Simulation summary

compound & symmetry & system & functional & remark & result & experimental value \\
\hline
Ga1 N5 Sr6 & P6_3/mcm & - & MACE-MPA-0 (machine-learned potential) & - & bulk modulus 60 GPa & - \\
Al1 O6 Ti3 & R3 & - & GGA-PBE & - & computed band gap 0.0 eV & - \\
GeSiO4 & Cc & +1.6% biaxial strain in the (001) plane & GGA-PBEsol & - & mean electron effective mass 0.58 electron masses & - \\
Cd1 Ge1 Pb1 S4 & I-4 & - & PBE0@PBE & - & computed band gap 3.5 eV & - \\
NbP & P-6m2 & - & optB88-vdW & - & volume 16 Å³ per atom & - \\
C15 YAl2 & - & - & PBE+U & - & density of states within about 0.2 eV of the Fermi level 0.591 states/eV per atom & - \\
Ba3 O9 Sn2 Zr1 & P4/mmm & ε_biax = +2.4% in the (001) plane & GGA-PBE & - & lowest optical phonon at the zone centre (negative if imaginary) 60.85 cm⁻¹; mean electronic relative permittivity 4.993; long-wavelength refractive index (mean over directions) 2.235 & - \\
Pt2 S4 Se2 Ta1 & P-3m1 & - & PBE+D3(BJ) & - & density 8.280 g/cm³; mean distance to the nearest neighbour 2.452 Å; lattice constant a 3.551 Å; lattice constant c 15.75 Å; mean distance from the Pt site to its 6 nearest neighbours 2.438 Å & - \\
ScPb2TaO6 & Pmm2 & -1% biaxial strain in the (001) plane & MACE-MPA-0 (machine-learned potential) & - & energy relative to the unstrained cell 1.851 meV/atom; mean in-plane stress, positive in tension -2.010 GPa & - \\
Al1 Ga1 P2 & R3m & - & r²SCAN & - & volume 21 Å³ per atom & - \\
C1 Hf1 N1 Zr1 & Cm & ε_biax = +3% in the (010) plane & r²SCAN & - & volume 13 Å³ per atom & - \\
C1 K6 Se1 & P-6m2 & external pressure of 12 GPa & PET-OMat-S (machine-learned potential) & - & volume 23 Å³ per atom & - \\
O4 Ta1 Y1 & P-4m2 & - & HSEsol & - & computed band gap 3.9 eV & O4 Ta1 Y1 (P2/c): band gap 5.1 eV (powder, absorption edge and luminescence excitation) \\
Mg2 O7 Zn5 & R3m & external pressure of 16 GPa & r²SCAN & - & lattice constant a 3.130 Å; lattice constant c 53.57 Å; density 5.342 g/cm³; mean distance to the nearest neighbour 1.913 Å; shortest distance from O to its first shell of neighbours 1.902 Å; longest distance from O to its first shell of neighbours 1.923 Å & - \\
O6 Sn1 Sr2 Ti1 & I4/m & -1.5% (100) biaxial strain, out-of-plane dimension fixed & GGA-PBEsol & - & energy relative to the unstrained cell 8.030 meV/atom; mean in-plane stress, positive in tension -6.685 GPa & - \\
Mg1 O1 & - & 2D sheet & HSE & - & computed smallest direct gap 4.907 eV & - \\
Pb4CI4 & I4/mmm & - & PET-MAD-S 1.6 (machine-learned potential) & - & lowest optical phonon at the zone centre (negative if imaginary) -204.4 cm⁻¹ & - \\
Co1 Rh1 & P-6m2 & ε_biax = -2% in the (0001) plane & GGA-PBE & - & volume 13 Å³ per atom & - \\
ferroelectric LiNbO3 & - & -1% strain applied along the [1-100] axis & GGA-PBEsol & - & hole mass (harmonic mean over directions) 1.829 m_e; energy relative to the unstrained cell 0.584 meV/atom; uniaxial stress, positive in tension -1.725 GPa & - \\
Ge1 N4 Si2 & Pm & external pressure of 15 GPa & B3LYP & - & computed smallest direct gap 6.082 eV & - \\
Ge1 Mn1 O4 & Cmmm & ε_biax = +1% in the (001) plane & PET-OMat-S (machine-learned potential) & - & volume 10 Å³ per atom & - \\
Co2 Fe3 Ni1 & Cmmm & - & revPBE & - & density of states within about 0.2 eV of the Fermi level 0.876 states/eV per atom; spin polarisation near the Fermi level -70.05 %; largest spin moment on one atom 2.698 μB & - \\
C3 Hf2 N1 Ti2 & R3m & under uniaxial strain of +1.6% in the [1-100] direction, other dimensions fixed & PET-OMAD-S (machine-learned potential) & - & energy relative to the unstrained cell 3.882 meV/atom; uniaxial stress, positive in tension 7.047 GPa & - \\
Cr1 Li1 Ru2 & Fm-3m & ε_biax = -1% in the (001) plane & PET-MAD-S 1.6 (machine-learned potential) & without LO-TO splitting & highest zone-center phonon frequency 515 cm⁻¹ & - \\